Computed values

| crystal | symmetry | functional | result | experiment |
|---|---|---|---|---|
| Aurivillius-phase SrBi$_{2}$Nb$_{2}$O$_{9}$ | Cmc2$_{1}$ | revTPSS | lattice constant a 24.857 Å; lattice constant b 5.579 Å; lattice constant c 5.578 Å | a = 25, b = 5.506, c = 5.506 Å (diffraction, on the paper's own axes) |
| K$_{2}$CuGa$_{3}$Se$_{6}$ | C2/c | PBE0 | lattice constant a 11.090 Å; lattice constant b 11.132 Å; lattice constant c 20.951 Å; cell angle β 97.68 degrees | - |
| La$_{4}$InSbS$_{9}$ | P4$_{1}$2$_{1}$2 | HSE06+D3 | lattice constant a 10.121 Å; lattice constant c 27.934 Å | a = 10.273, c = 28.312 Å (293 K, diffraction) |
| L12 LuPt$_{3}$ | - | AM05 | lattice constant a 4.020 Å | a = 4.027 Å (diffraction) |
| Na$_{2}$Zn$_{3}$(SeO$_{3}$)$_{4}$ | C2/c | HSE06+D3 | lattice constant a 11.950 Å; lattice constant b 6.667 Å; lattice constant c 14.496 Å; cell angle β 90.51 degrees | - |
| YbPO4 | I41/amd | HSEsol | lattice constant a 6.790 Å; lattice constant c 5.925 Å | a = 6.809, c = 5.964 Å (xenotime) |
| orthorhombic ZnSb | Pbca | BEEF-vdW | lattice constant a 6.392 Å; lattice constant b 7.897 Å; lattice constant c 8.288 Å | a = 6.205, b = 7.746, c = 8.103 Å (orthorhombic ZnSb, 300 K, powder XRD, on the paper's own axes) |
| half-Heusler TiCoSn | - | r2SCAN | lattice constant a 5.934 Å | a = 5.997 Å (diffraction) |